First-principles data

- TlScS2 (space group P-3m1): HSE calculated band gap 0.71 eV [lab value: TlScS2 (P63/mmc): band gap = 1.51 eV (optical)]
- BaMoO2F (space group P4/mmm): GGA-PBE calculated band gap 0.00 eV
- Li2CuO2(O2) (space group C2/m): GGA-PBE calculated band gap 0.00 eV
- Li3SbSe4 (space group P-43m): HSE calculated band gap 1.34 eV
- MgCrO4 (space group F-43m): GGA-PBE calculated band gap 2.79 eV
- KCO2F (space group P2_1/m): PBE0 calculated band gap 7.77 eV
- LiAg3Bi2O6 (space group C2): DD-r²SCANH with spin-orbit coupling calculated band gap 2.24 eV
- GaIrI6 (space group F222): HSE calculated band gap 1.60 eV
- K2Cu2ThS4 (space group C2/m): HSE calculated band gap 1.95 eV [lab value: optical gap = 2.17 eV (at an unstated temperature, by optical spectroscopy)]
- KAs4O6Br (space group P6/mmm): HSE calculated band gap 4.31 eV
- Zn2P2Se6 (space group R-3): r²SCAN+rVV10 calculated band gap 1.67 eV
- Zr6Rh2Pd (space group I4/mcm): r²SCAN calculated band gap 0.00 eV